Compound	Symmetry	System	Method	Remark	Result	experiment
zinc-blende aluminum arsenide	F-43m	-1% uniaxial deformation along [111]	HSE06@PBE	-	theoretical direct gap Eg,dir 2.780 eV	unstrained AlAs (F-43m): smallest direct gap = 2.9 eV (300 K)
AuBaAs	P-6m2	-	LDA	-	formation energy per atom -0.95 eV/atom	-
zinc-blende gallium arsenide	-	at p = 6 GPa	PBEsol on HSE06 bands with spin–orbit coupling	-	direction-averaged μe at room temperature 292.5 cm² V⁻¹ s⁻¹; directionally averaged hole mobility at room temperature 515.3 cm² V⁻¹ s⁻¹	GaAs (F-43m) at ambient pressure: electron mobility = 8800 cm²/(V s) (low-field), hole mobility = 400 cm²/(V s) (300 K, handbook's upper value for pure samples)
NaNCO	R3m	(0001) plane strained biaxially by +1%	PBEsol	-	atomic volume 14.4 Å3/atom	unstrained NaNCO (R3m): volume = 13.93 Å³/atom (diffraction)
BeTe	F-43m	-	GW (G0W0@LDA)	-	theoretical direct gap Eg,dir 4.652 eV	smallest direct gap = 4.2 eV
molybdenum phosphide	P-6m2	at p = 16 GPa	LDA	-	atomic volume 13.2 Å3/atom	MoP (P-6m2) at ambient pressure: volume = 14.35 Å³/atom (diffraction)
1T-palladium ditelluride	-	-	PBEsol	-	basal-plane resistivity scaling figure of merit (ρ0λ) 11.89 10⁻¹⁶ Ω m²; ρ0λ along c 13.42 10⁻¹⁶ Ω m²	-
α-aluminum hydride	-	at p = 3 GPa	PBEsol	-	(V − V0)/V0 -6.726 %	-
lithium iodide	Fm-3m	(001) plane strained biaxially by -0.75%	mBJ	doubtful	electron effective mass m* 0.56 m_e	-
Sr2PbO3	Immm	-	r2SCAN	-	DOS near EF (about ±0.2 eV) 0.133 states/eV per atom	-
delafossite copper aluminum oxide	R-3m	(0001) plane strained biaxially by +0.5%	PBEsol+D3	-	theoretical E_gap 1.99 eV	-
RbO3Cl	R3m	-	HSE06@PBE	-	theoretical E_gap 6.86 eV	-
cubic K3Sb	Fm-3m	-	PBEsol	-	atomic volume 36.2 Å3/atom	volume = 38.29 Å³/atom (diffraction)
AlB2-type titanium diboride	-	+2.4% uniaxial deformation along [1-100]	revPBE	-	DOS near EF (about ±0.2 eV) 0.123 states/eV per atom	-
alpha-titanium	P6_3/mmc	-	GFN1-xTB (tight binding)	-	atomic volume 18.3 Å3/atom	volume = 17.66 Å³/atom (diffraction)
CuAu-ordered GaAlAs2	P-4m2	-3.6% [001] uniaxial strain, lateral dimensions fixed	GFN1-xTB (tight binding)	-	strain energy per atom 8.143 meV/atom; tension-positive uniaxial stress -3.228 GPa	-
BaCd	Pm-3m	-	RPBE	-	DOS near EF (about ±0.2 eV) 0.800 states/eV per atom; Fermi-surface average of vF 5.612 10⁵ m/s; direction-averaged Drude plasma frequency 4.178 eV; ⟨ρλ⟩ (orientational average) 17.64 10⁻¹⁶ Ω m²	-
SiSn	P6_3mc	-	PBEsol	-	minimum optical phonon frequency ω_min at the Γ point (imaginary modes negative) 42.13 cm^-1; κl,avg (300 K) 57.73 W/m-K; lattice thermal conductivity perpendicular to the c axis at room temperature 61.49 W/m-K; c-axis component of the lattice thermal conductivity tensor at room temperature 50.22 W/m-K; orientation-averaged phonon thermal conductivity at room temperature for isotopically pure material 67.54 W/m-K	-
boron nitride	F-43m	at p = 6 GPa	LDA	-	electron effective mass m* 0.38 m_e	-
HfNiSi	F-43m	-	PET-OMAD-S (machine-learned potential)	-	modulus of rigidity (Hill average) 83.21 GPa; polycrystalline Young's modulus (Hill) 212.2 GPa; elastic stiffness constant C11 277.2 GPa; elastic stiffness constant C12 97.27 GPa; elastic stiffness constant C44 78.97 GPa; Poisson's ratio νH in the Hill approximation 0.275	-
Na8SO3	Pm-3m	-	PET-OMAD-S (machine-learned potential)	-	transverse wave speed cT in a polycrystalline solid 3.260 km s⁻¹; θD from the mean sound velocity 425.3 K	-
aluminum	Fm-3m	+1% uniaxial deformation along [001]	PBEsol	-	basal-plane resistivity scaling figure of merit (ρ0λ) 5.116 10⁻¹⁶ Ω m²; ρ0λ along c 4.948 10⁻¹⁶ Ω m²; strain energy per atom 0.556 meV/atom; tension-positive uniaxial stress 0.882 GPa	-
antifluorite beryllium carbide	-	(001) plane strained biaxially by -0.8%	PBEsol	-	atomic volume 6.6 Å3/atom	unstrained Be2C (Fm-3m): volume = 6.77 Å³/atom (diffraction)
sodium	Im-3m	-	PBEsol	-	ρ 1.048 g/cm^3	density = 0.968 g/cm³ (bcc, 293 K)